compound & symmetry & theory & B$_0$ [GPa] & observed \\
\hline
TiRh$_5$ & Cmmm, #65 & HISS & 279 & - \\
HfZrAuZn & P4mm, #99 & PET-OMat-S (machine-learned potential) & 112 & - \\
ZnSiO$_3$ & R32, #155 & PBEsol & 230 & ZnSiO3 (ilmenite): bulk modulus 216 GPa (K' assumed 4, static compression XRD) \\
PbCu$_2$O$_3$ & Cmmm, #65 & PBEsol & 107 & - \\
Ta$_2$Pd$_3$Ru$_3$Si$_4$ & I4/mmm, #139 & PET-MAD-S 1.6 (machine-learned potential) & 225 & - \\
TiRh$_2$Ge$_2$ & I4/mmm, #139 & PBEsol & 172 & - \\
SnPAsO$_6$ & P312, #149 & SOGGA & 140 & - \\
IrSb & P63/mmc & r2SCAN & 179 & - \\
CoGe$_2$ & Fm-3m, #225 & PET-OMAD-S (machine-learned potential) & 124 & - \\
CaZnAl$_6$ & P4/mmm, #123 & MACE-MPA-0 (machine-learned potential) & 58 & - \\
Ba$_2$ScO$_3$Cl & P4/nmm, #129 & PBEsol & 73 & - \\
ZnLaYAl & F-43m, #216 & PBEsol & 59 & - \\
LaPdP & I41md & BEEF-vdW & 99 & - \\
Li2SiTeO6 & R3 & SevenNet-0 (machine-learned potential) & 79 & - \\
Nb$_5$Al & Cmmm, #65 & PBEsol & 172 & - \\
SrYO4 & Cm & PBEsol & 84 & - \\
In$_2$Au$_4$SbBi & Fmmm, #69 & r2SCAN & 77 & - \\
Fe$_2$CrCSn & P4/mmm, #123 & PBEsol & 198 & - \\
AlPb$_3$ & Pm-3m, #221 & PBEsol & 48 & - \\
La$_2$NdYPd$_4$ & Cm, #8 & PET-OMat-S (machine-learned potential) & 69 & - \\
Ni2Cu3Al3 & P-62m & PBEsol & 152 & - \\
FrCdI$_2$Cl & P4/mmm, #123 & PBEsol & 27 & - \\
K$_3$Ta$_2$BiO$_9$ & P-3m1, #164 & MACE-MPA-0 (machine-learned potential) & 141 & - \\
LiTlO & R-3m & MACE-MPA-0+D3(BJ) (machine-learned potential) & 34 & - \\
ZrPt$_6$Al & P4/mmm, #123 & PBEsol & 250 & - \\
Hg$_2$GeSiSb$_4$ & I-4, #82 & MACE-MPA-0 (machine-learned potential) & 38 & - \\
Pd$_3$Cu$_2$Ge & Cmmm, #65 & PBEsol & 182 & - \\
Ca$_2$Au$_3$Si & Pmm2, #25 & PBEsol & 70 & - \\
InSc$_2$AlSb$_4$ & R3m, #160 & SevenNet-0 (machine-learned potential) & 43 & - \\
Zn$_2$Ga$_2$O$_5$ & R3m, #160 & PBEsol & 175 & - \\
Hf$_2$BiN & P6$_3$/mmc, #194 & HSE06 & 152 & - \\
WC-type VN & - & PET-OMAD-S (machine-learned potential) & 309 & VN (Fm-3m): bulk modulus 267.7 GPa (film, from elastic constants measured by line-focus acoustic microscopy) \\